Al4NiTi (space group No. 38), neutral Al(Ni) defect, simulation box of 36 atoms by DFT (LDA) => DOS within ~0.4 eV of EF 0.430 states/eV per atom
Cl8GePb2Sn (space group No. 10) by optB88-vdW => atomic volume 27.6 Å^3/atom
MgCuAs (space group P4/nmm) by DFT-PBE => atomic volume 16.9 Å^3/atom [measured: volume 16.31 Å³/atom (diffraction)]
AlN (space group No. 139), neutral N(i) defect, 32-atom simulation cell, -2% equibiaxial strain parallel to (001) by DFT-PBE => net magnetic moment of the simulation cell (spin only) 1 μ_B, largest local magnetic moment (spin contribution) 0.126 μ_B
MoAl12 (space group Im-3), (001) surface, 3.8 Å film by DFT-PBEsol => γ_surf 1.38 J/m^2
Hg2S2Se3Zn3 (space group No. 8), neutral V(Se) defect (next to 1 Hg and 3 Zn), simulation box of 30 atoms by DFT-PBEsol => mean radial displacement of the defect's first coordination shell (positive outward) -0.120 angstrom, largest host-atom relaxation distance 1.583 angstrom
Br2InNbP2 (space group No. 6), freestanding sheet, number of layers: 2 by HSE06@PBE => theoretical energy band gap 0.65 eV
AlGa2In3P6 (space group No. 156), neutral V(P) defect (site 2 of 6), simulation box of 36 atoms by DFT-r2SCAN (remark: doubtful) => net magnetic moment of the simulation cell (spin only) 1 μ_B, largest local magnetic moment (spin contribution) 0.111 μ_B
InPbTe2 (space group No. 166), (11-20) surface plane, 6.8 Å thick film by DFT-PBE => average nearest-neighbour interatomic distance 3.092 angstrom, slab thickness between the outermost nuclei 4.370 angstrom, separation of the closest pair of atoms 3.011 angstrom
O6SiSnZn2 (space group No. 146) by rigid-ion Morse (force field) => speed of sound (shear waves, polycrystal) 3.328 km/s, Debye temperature from elastic constants 512.4 K
ordered Mg0.5Zn0.5Se (space group No. 160), (11-20) surface plane, 10.2 Å thick film by WC => E_vac − E_CBM 3.77 eV
BN (space group No. 42), freestanding sheet, number of layers: 2 by rSCAN => E_vac − E_CBM 1.40 eV [measured: BN (cubic, F-43m): electron affinity -0.3 eV]
ordered CdTe0.5S0.5 (space group No. 115) by DFT-PBE => density ρ 5.167 g/cm^3, average nearest-neighbour interatomic distance 2.669 angstrom, average distance from Te to its 4 nearest neighbors 2.825 angstrom, average distance from S to its 4 nearest neighbors 2.617 angstrom
AsCa2Cl (space group No. 156), neutral V(Ca) defect (4-fold site), (0001) biaxial strain ε = +1.5% (indexed on the ordered crystal's axes), 36 atoms per cell by DFT-PBEsol (remark: doubtful) => theoretical largest gap near EF 1.443 eV
GaAl5N6 (space group Cm), neutral Al vacancy (site 5 of 5), 36-atom cell by HSE06@PBE => theoretical largest gap near EF 3.033 eV, theoretical ε(lowest unoccupied) − ε(highest occupied) 0.829 eV, net magnetic moment of the simulation cell (spin only) 3 μ_B, largest local magnetic moment (spin contribution) 0.219 μ_B
CMoNNb (space group No. 156), (11-20) surface plane, 5.9 Å thick film by DFT-PBE => γ_surf 2.26 J/m^2